Simulation summary

When Rb2PdBr4Cl2 [I4/mmm] is calculated with DFT (r2SCAN), the lattice constant a is 7.283 Å and the lattice constant c is 10.37 Å.
When an ultrathin sheet of InGeS3 [P-31m] (4-layer stack) is calculated with r²SCAN+D3(BJ), the calculated band gap is 1.6 eV.
When V3S4 [C2/m] is calculated with BLYP, the density of states within about 0.4 eV of the Fermi level is 0.583 states/eV per atom, the spin polarisation near the Fermi level is 27.54 % and the largest spin moment on one atom is 1.913 μB.
We ran DFT (PBEsol) on a neutral missing rhodium atom (next to 4 Ni and 8 Rh) in Rh4Ni [I4/mmm] (25-atom supercell) and found that its density of states within about 0.4 eV of the Fermi level is 1.539 states/eV per atom.
When orthorhombic Sb2Se3 [Pnma] is calculated with PET-OMat-S+D3(BJ) (machine-learned potential), the volume is 26 Å³/atom. In the lab, it shows a volume of 26.92 Å³/atom (diffraction).
We ran r²SCANh on Ca2Tl2S2BrCl [Pm] and found that its calculated band gap is 3.3 eV.
When VTa2NbC4 [R-3m] is calculated with DFT (PBEsol) (remark: without LO-TO splitting), the top optical phonon is 694 cm-1.
We ran DFT (r2SCAN) on Cd6Zn6S9TeSe2 [P31m] and found that its density is 4.789 g/cm³, its mean distance to the nearest neighbour is 2.411 Å, its lattice constant a is 7.018 Å, its lattice constant c is 13.34 Å, its mean distance from Se to its 4 nearest neighbours is 2.500 Å and its mean distance from Te to its 4 nearest neighbours is 2.657 Å.